- LiO4V2 spinel, initial structure: Imma: DFT-PBEsol (remark: doubtful: it includes the strain energy of another functional's geometry) structural energy difference relative to the P21/m form -47.28 meV per atom
- As4GaSb3 [P3m1], P = 3 GPa: DFT-PBEsol electronic DOS in a window of about ±0.2 eV centered on the Fermi energy 0.339 states/eV per atom
- O4SiSn [P6_3mc]: SevenNet-0+D3(BJ) (machine-learned potential) average volume per atom 22.7 Å³/atom
- Ni3PtSi4 [Pm], -1.5% equibiaxial strain in (100): DFT-PBE longest Ni–X distance (X = first-shell neighbor) 2.790 Å, (100) out-of-plane strain 1.324 %
- W2SeTe3 [P3m1], +2.4% biaxial strain in the (0001) plane: rVV10 unit-cell parameter a 3.618 Å, unit cell dimension c 13.82 Å, crystal density 8.792 g/cm^3, average distance from each atom to its closest neighbor 2.725 Å, shortest Se–X distance (X in the first shell) 2.626 Å, longest Se–X distance (X = first-shell neighbor) 2.626 Å
- open-framework Si (Si24) [Cmcm], -0.75% biaxial strain in the (001) plane: SCC-DFTB (tight binding) calculated minimum direct band gap 1.609 eV [experiment: unstrained Si (Cmcm): smallest direct gap = 1.39 eV (powder, optical absorption edge)]
- GaMgO4Sc [R3m]: DFT-PBEsol harmonic average of the effective mass of holes over crystal directions 1.450 m_0
- MoNbO5 [Amm2], -1.5% uniaxial deformation along [001], cell otherwise fixed: DFT-PBEsol magnetic moment 0.08 μB per atom
- Ge6O [P-31m], at 10 GPa: DFT-PBEsol (remark: doubtful: the k-mesh, or the interpolation on it, may be too coarse) electronic DOS in a window of about ±0.2 eV centered on the Fermi energy 0.446 states/eV per atom
- Te4WZr [Cm], P = 3 GPa: PBE+D3(BJ) average volume per atom 24.6 Å³/atom
- chalcopyrite cadmium silicon arsenide, +1.5% equibiaxial strain in (001): DFT-PBE unit-cell parameter a 6.069 Å, unit cell dimension c 10.89 Å, crystal density 4.807 g/cm^3, average distance from each atom to its closest neighbor 2.475 Å, shortest As–X distance (X in the first shell) 2.402 Å, longest As–X distance (X = first-shell neighbor) 2.696 Å [experiment: unstrained CdSiAs2 (chalcopyrite, I-42d): a = 5.884, c = 10.882 Å (298 K), density = 5.12 g/cm³ (X-ray density, X-ray diffraction)]
- LaHf2TaO8 [I-4]: MACE-MPA-0 (machine-learned potential) (remark: without LO-TO splitting) top zone-centre optical mode 784 1/cm
- Al3PAs2 [Imm2]: DFT-PBEsol (remark: without LO-TO splitting) top zone-centre optical mode 417 1/cm
- O8Ti3Zr [P-4m2]: rev-vdW-DF2 calculated minimum direct band gap 2.159 eV
- HZO [Pc], -1% equibiaxial strain in (010): PET-OMat-S (machine-learned potential) average volume per atom 11.3 Å³/atom
- magnesium acetylide [I4/mmm]: PET-MAD-S 1.6 (machine-learned potential) average volume per atom 12.4 Å³/atom
- LaSc2AlN4 [P2/m]: DFT-PBE crystal density 5.013 g/cm^3, average distance from each atom to its closest neighbor 2.204 Å, unit-cell parameter a 5.785 Å, lattice parameter b 3.224 Å, unit cell dimension c 5.975 Å, lattice angle β of the conventional cell 112.1 °
- VTi2C2N [P-3m1]: TPSS electronic DOS in a window of about ±0.2 eV centered on the Fermi energy 0.300 states/eV per atom
- SrSbP [P4/nmm], +0.8% biaxial strain in the (001) plane: DFT-r2SCAN average volume per atom 29.5 Å³/atom
- In3Al2GaO6, sheet: DFT (LDA) (remark: doubtful) valence band maximum below the vacuum level 5.54 eV
- NbReS8W2 [Pmm2], +0.8% strain applied along the [001] axis: rev-vdW-DF2 longest Re–X distance (X = first-shell neighbor) 2.404 Å, mean strain normal to the load axis -0.160 %
- FeNiO6Ti2 [R3], -1% equibiaxial strain in (0001): SevenNet-0 (machine-learned potential) E_strain 1.665 meV per atom, half-trace of the in-plane stress tensor (compression negative) -2.503 GPa
- rock-salt lanthanum monotelluride [Fm-3m]: DFT-r2SCAN elastic stiffness constant C44 9.70 GPa, Poisson's ratio (Voigt–Reuss–Hill average) 0.323
- SiGe [P-3m1]: DFT-PBEsol (remark: without LO-TO splitting) top zone-centre optical mode 481 1/cm [experiment: Si0.5Ge0.5 (diamond-type random alloy, Fd-3m): highest zone-centre phonon = 490 cm⁻¹ (film, 300 K, Raman scattering)]
- K3LiO2 [Pn-3m], at 16 GPa: DFT-PBEsol average volume per atom 14.6 Å³/atom
- w-BN [P63mc], +1.5% biaxial strain in the (0001) plane: DFT-PBE softest optical mode frequency at q = 0 (negative if unstable) 472.7 1/cm
- Hf4P2Se3SCl2, sheet: DFT-PBEsol unit-cell parameter a 7.301 Å, lattice parameter b 12.72 Å, average distance from each atom to its closest neighbor 2.547 Å, z_max − z_min of the atomic positions 3.122 Å
- Mo4SSe7 [Pm], +2% uniaxial strain along [100], other dimensions held: GFN1-xTB (tight binding) (remark: doubtful: it relaxed to a cell whose proportions differ from the given one's by over 8%) calculated energy band gap 0.83 eV
- AlCHfNb [P-3m1]: DFT (LDA) average volume per atom 15.0 Å³/atom
- MgMnTe2 [Cm], +2.25% uniaxial deformation along [001], cell otherwise fixed: DFT-PBEsol highest spin moment of any atom 4.157 Bohr magnetons, E_strain 2.769 meV per atom, σ_uniaxial (tensile > 0) 1.295 GPa
- CaHf4O12Sn2Sr [I4/mmm]: DFT-HSE06 calculated energy band gap 3.94 eV
- fcc zirconium: DFT-PBE average volume per atom 23.2 Å³/atom [experiment: Zr (Im-3m): volume = 23.72 Å³/atom (diffraction)]